{"formula": "AlNi", "sg": "C2/m", "xc": "r²SCAN", "V/N [Å³ per atom]": 12.6, "experiment": "AlNi (Pm-3m): volume 11.96 Å³/atom (diffraction)"}
{"formula": "CaIrInSn", "sg": "Cmc2_1", "case": "under 2 GPa", "xc": "OFR2", "V/N [Å³ per atom]": 21.4}
{"formula": "Cr2TiTe2Se2", "sg": "Cm", "case": "[100] axis strained uniaxially by -1.5%", "xc": "PET-OMat-S (machine-learned potential)", "V/N [Å³ per atom]": 22.2}
{"formula": "LaLuO3", "sg": "Imma", "xc": "r²SCAN", "V/N [Å³ per atom]": 14.8}
{"formula": "Sr2Pd4As3Sb", "sg": "P-4m2", "xc": "PET-OMat-S (machine-learned potential)", "V/N [Å³ per atom]": 21.3}
{"formula": "La2Y3LuO9", "sg": "P3m1", "xc": "GGA-PBEsol", "V/N [Å³ per atom]": 14.0}
{"formula": "RuB", "sg": "P-6m2", "case": "+1.6% uniaxial strain along [11-20]", "xc": "optB88-vdW", "V/N [Å³ per atom]": 10.4}
{"formula": "ZrTa4Mo", "sg": "Amm2", "case": "-1.5% biaxial strain parallel to (010)", "xc": "EAM (force field)", "V/N [Å³ per atom]": 18.0}
{"formula": "Sr2CaGa2P4", "sg": "P1", "case": "[100] axis strained uniaxially by +0.5%", "xc": "GGA-PBEsol", "V/N [Å³ per atom]": 23.5}
{"formula": "MgHg2S3", "sg": "Cc", "case": "[010] axis strained uniaxially by +2.4%", "xc": "PBEsol+D3(BJ)", "V/N [Å³ per atom]": 24.0}
{"formula": "CoPtCu6", "sg": "P-6m2", "xc": "EAM (force field)", "V/N [Å³ per atom]": 11.7}
{"formula": "Y2Ga2Se", "sg": "R-3m", "case": "-1.5% biaxial strain in the (0001) plane", "xc": "PET-MAD-S 1.6 (machine-learned potential)", "V/N [Å³ per atom]": 21.9}
{"formula": "ZrIrSi", "sg": "Pnma", "xc": "GGA-PBEsol", "V/N [Å³ per atom]": 15.8}
{"formula": "1T-MnTe2", "sg": "P-3m1", "xc": "vdW-DF-cx", "V/N [Å³ per atom]": 25.4, "experiment": "MnTe2 (Pa-3): volume 27.89 Å³/atom (diffraction)"}
{"formula": "TaC2", "sg": "P6/mmm", "xc": "LDA", "V/N [Å³ per atom]": 8.7}
{"formula": "BaMgAuSi2", "sg": "I-4m2", "xc": "r²SCAN", "V/N [Å³ per atom]": 21.9}